Within r2SCAN+rVV10, Ni<sub>2</sub>LaLi<sub>2</sub> (I4/mmm, No. 139) is found to have an enthalpy of formation of -0.02 eV atom⁻¹.
CrF<sub>3</sub> (Fddd, No. 70) was studied in r2SCAN+U, where its FM stabilisation energy against the most favourable competing order equals -21.8 meV per magnetic atom.
NaB<sub>2</sub>F<sub>7</sub> (P2<sub>1</sub>, No. 4) was studied in PBE, where its enthalpy of formation equals -2.90 eV atom⁻¹.
Li<sub>2</sub>SiO<sub>3</sub> (Cmc2<sub>1</sub>, No. 36) was studied in r2SCAN+D4, where its mean atomic volume equals 9.7 Å3/atom. As measured, it has a volume of 9.83 Å³/atom (298 K, diffraction).
Within r²SCAN, Sn<sub>2</sub>Zn<sub>2</sub>SbP<sub>3</sub> (R3m, No. 160) is found to have a calculated density of 4.90 g/cm³, a decomposition energy ΔE<sub>d</sub> (compound minus competing phases) of 79 meV per atom, a cohesive energy of the solid of 2.93 eV atom⁻¹ and a total density of states (TDOS) at E<sub>F</sub> of 0.03 per eV per atom.
CoNiF<sub>6</sub> (C2/m, No. 12) was studied in r2SCAN+U, where its total magnetic moment per atom equals 0.00 μB/atom.
Within r2SCAN linear response, CoRbF<sub>3</sub> (Pm-3m, No. 221) is found to have a linear-response magnon bandwidth W of 46 meV, a linear-response Curie–Weiss temperature Θ<sub>CW</sub> of -259 K and a spin-wave velocity v<sub>sw</sub> from linear-response theory of 16.7 km s⁻¹. As measured, it has a Curie-Weiss temperature of -180 K.
HgCs<sub>2</sub>GeTe<sub>4</sub> (I-42m, No. 121) was studied in HSEsol, where its total magnetic moment per atom equals 0.00 μB/atom.
HgPdSm (P-62m, No. 189) was studied in PBE, where its mean atomic volume equals 22.7 Å3/atom. When HgPdSm (P-62m) is measured, the volume is 21.73 Å³/atom (diffraction).
Na3Mn2Co2P4 (I4mm) was studied in r²SCAN, where its enthalpy of formation equals -0.56 eV atom⁻¹.
Within r2SCAN+U, CrGeO4 (I41/a) (remark: the magnetic order is undecided) is found to have a maximum on-site magnetic moment of 1.82 μB and a saturation magnetic polarisation J<sub>s</sub> of 0.41 T.
CoCaF<sub>4</sub> (P2/c, No. 13) was studied in r2SCAN+U, where its maximum on-site magnetic moment equals 2.61 μB, its saturation magnetic polarisation J<sub>s</sub> equals 0.00 T and its FM stabilisation energy against the most favourable competing order equals -4 meV per magnetic atom.
BeNi<sub>2</sub>B<sub>2</sub> (Cmmm, No. 65) was studied in PBE, where its calculated density equals 6.01 g/cm³, its decomposition energy ΔE<sub>d</sub> (compound minus competing phases) equals 78 meV per atom, its cohesive energy of the solid equals 5.36 eV atom⁻¹ and its total density of states (TDOS) at E<sub>F</sub> equals 0.30 per eV per atom.
CaCO3 (Pnma) was studied in r²SCAN, where its total magnetic moment per atom equals 0.00 μB/atom.
FeMn<sub>2</sub>Br<sub>3</sub>Cl<sub>3</sub> (Pmn2<sub>1</sub>, No. 31) was studied in r2SCAN+U, where its maximum on-site magnetic moment equals 4.48 μB, its saturation magnetic polarisation J<sub>s</sub> equals 0.00 T and its FM stabilisation energy against the most favourable competing order equals -27 meV per magnetic atom.
Ta<sub>2</sub>B (I4/mcm, No. 140) was studied in r²SCAN, where its bulk elastic modulus equals 261 GPa.
FeRbO<sub>2</sub> (I-42d, No. 122) was studied in HSE06, where its theoretical lowest direct bandgap equals 4.77 eV.
Al<sub>3</sub>BC (P6<sub>3</sub>/mmc, No. 194) was studied in r²SCAN, where its bulk elastic modulus equals 142 GPa.
Within GW (G₀W₀@r2SCAN), β-Li<sub>3</sub>PO<sub>4</sub> (Pmn2<sub>1</sub>, No. 31) is found to have a theoretical VBM–CBM gap of 9.90 eV. Experiment gives Li3PO4 (Pnma) an optical gap of 8.16 eV (single crystal, 293 K, optical absorption edge at K = 100 cm-1).
Within HSE06, PbNa<sub>2</sub>O<sub>3</sub> (C2/c, No. 15) is found to have a theoretical lowest direct bandgap of 2.01 eV.
Within HSEsol, GeS2 (P42/nmc) is found to have a total magnetic moment per atom of 0.00 μB/atom.
Within PBE, MnNiTeO<sub>6</sub> (P312, No. 149) is found to have a calculated density of 5.78 g/cm³, a decomposition energy ΔE<sub>d</sub> (compound minus competing phases) of 28 meV per atom and a cohesive energy of the solid of 4.41 eV atom⁻¹.
Within PBEsol, RuTi<sub>2</sub> (I4/mmm, No. 139) is found to have a calculated density of 7.37 g/cm³ and a total density of states (TDOS) at E<sub>F</sub> of 0.96 per eV per atom.
Within PBE, VCuO<sub>3</sub> (C2/c, No. 15) is found to have a total magnetic moment per atom of 0.00 μB/atom.